Calculated properties

According to r2SCAN, RhCoCuF6 [P312] (up-up-down spin configuration) (remark: doubtful: differences from other cells or methods may come from unequal k-meshes, smearings or other settings) has an energy relative to the parallel start of -1.651 meV per Co atom.
According to r2SCAN, Pb3MgSr2 [Cm] has a mean distance from the Pb site to its 4 nearest neighbours of 3.170 Å.
At the PBEsol level, WCrPt2 [Cmmm] (remark: not the ground state) shows a density of states within about 0.2 eV of the Fermi level of 0.919 states/eV per atom, a mean Fermi velocity of 3.366 10⁵ m/s, a spin polarisation near the Fermi level of 38.36 %, a shear modulus (Hill average) of 155.0 GPa, a Young's modulus (Hill average) of 391.6 GPa and a largest spin moment on one atom of 1.645 μB.
According to r2SCAN+D3(BJ), C6N12O16 [P21/c] (under an applied pressure of 3 GPa) has a volume of 10 Å³ per atom. In experiments on C6N12O16 (P21/c) at ambient pressure, the volume is 12.14 Å³/atom (298 K, diffraction).
According to HSE03, Co2CrGaO6 [R3] (+0.8% biaxial strain in the (0001) plane) has a magnetic moment of 0.3 μB per atom.
At the RS-DDH level, Si2H2Cl4 [P21/c] (ε = +1.5% along [001], all other strain components zero) shows a computed band gap of 7.5 eV.
According to r2SCAN, NiSr2O2Cl2 [I4/mmm] (spin-restricted) (remark: doubtful: it includes the strain energy of another functional's geometry) has an energy relative to the ferromagnetic start of 63.78 meV per Ni atom.
At the TM level, Au3Cr [Pm-3m] (under biaxial strain of -2% in the (001) plane) shows a density of states within about 0.2 eV of the Fermi level of 0.416 states/eV per atom, a mean Fermi velocity of 5.434 10⁵ m/s, a spin polarisation near the Fermi level of 5.35 % and a largest spin moment on one atom of 3.779 μB.
At the HSE06 level, ZnSnSSe [P63mc] shows a computed smallest direct gap of 1.749 eV and a hole mass (harmonic mean over directions) of 0.573 m_e.
At the r2SCAN level, Al2Ga3InN6 [C222] shows a lattice constant a of 4.541 Å, a lattice constant b of 13.62 Å, a lattice constant c of 4.540 Å, a density of 5.463 g/cm³ and a mean distance to the nearest neighbour of 1.935 Å.
According to r2SCAN, In6N5As [P31m] (-2.4% uniaxial strain along [11-20], other dimensions held) has a mean distance to the nearest neighbour of 2.184 Å, a shortest distance from As to its first shell of neighbours of 2.543 Å and a longest distance from As to its first shell of neighbours of 2.592 Å.
At the HSE12s level, La2GdO4Cl [P4/mmm] shows a hole mass (harmonic mean over directions) of 1.489 m_e and a largest spin moment on one atom of 6.936 μB.
At the PBEsol level, In4ZnP4O [R3m] shows a volume of 23 Å³ per atom.
According to DD-RSH-CAM, Mg6O5Se [C2/m] has a computed smallest direct gap of 5.281 eV.
At the HSE06 level, BaZrPd2Sb2 [P-3m1] shows a computed band gap of 0.0 eV.
At the rVV10 level, C7H4Cl2O [P21] (under biaxial strain of -1.5% in the (001) plane) shows an electron effective mass of 2.99 electron masses.
According to LDA, Al3Mn4Cr2 [P-3m1] has a computed band gap of 0.0 eV.
At the r2SCAN level, ZrMgN2 [I41/amd] shows an electron effective mass of 0.28 electron masses.
According to r2SCAN, Zn2Co2Ce3 [C2/m] (under an applied pressure of 6 GPa) has a lattice constant a of 11.01 Å, a lattice constant b of 3.245 Å, a lattice constant c of 7.348 Å, a density of 8.738 g/cm³, a mean distance to the nearest neighbour of 2.520 Å and a shortest distance from Ce to its first shell of neighbours of 2.552 Å.
According to MACE-MPA-0 (machine-learned potential), ZrHf2Ca2O8 [C2/m] has a lowest optical phonon at the zone centre (negative if imaginary) of 88.65 cm⁻¹.
According to PBEsol, bismuth oxytelluride (Bi2O2Te) [I4/mmm] (under biaxial strain of +0.8% in the (100) plane) has a density of states within about 0.2 eV of the Fermi level of 0.058 states/eV per atom, an energy relative to the unstrained cell of 0.750 meV/atom and a mean in-plane stress, positive in tension of 0.914 GPa.
According to r2SCAN, Al7Cu6Pd [P2/m] has a density of 6.134 g/cm³, a mean distance to the nearest neighbour of 2.553 Å, a lattice constant a of 6.699 Å, a lattice constant b of 2.904 Å, a lattice constant c of 9.520 Å and a β of the conventional cell of 98.52 °.
At the PBEsol level, Ag4TeO4S [P213] (under an applied pressure of 5 GPa) shows an electron effective mass of 0.34 electron masses.
According to rev-vdW-DF2, Ge3Se2S [Amm2] (under biaxial strain of +0.8% in the (001) plane) has a density of states within about 0.2 eV of the Fermi level of 0.070 states/eV per atom, an energy relative to the unstrained cell of 0.497 meV/atom and a mean in-plane stress, positive in tension of 0.539 GPa.